Computed values

Within rev-vdW-DF2, PtPdSe$_{2}$O$_{6}$ (P$\bar{1}$) is found to have an effective mass of electrons of 1.45 m_0.
D019 Fe3Ga (P63/mmc) (spins 120° order) was studied in DFT-LDA, where its N(E) within ~0.2 eV of E$_{F}$ equals 1.914 states/eV per atom, its largest single-site spin moment (m$_{max}$) equals 1.247 Bohr magnetons and its energy relative to the FM-initialized state equals 143.4 meV per Fe atom. Experimentally, Fe3Ga (Fm-3m) has an ordered moment of 1.7 μB (for Fe).
SnAg$_{4}$Eu (F$\bar{4}$3m) was studied in DFT (PBEsol), where its enthalpy of formation equals -0.3 eV atom⁻¹.
wurtzite-stannite copper cadmium germanium sulfide (Pmn2$_{1}$) (uniaxial [001] strain of +1.6%) was studied in GLLB-SC, where its effective mass of electrons equals 0.17 m_0.